Benchmark for C2H9N2O5PTi (P21/c)

Volume. Calculations give 8.1 Å³/atom with r2SCAN+U+rVV10. Measurements give 8.30 Å³/atom (150 K, diffraction) and 8.28 Å³/atom (293 K, diffraction).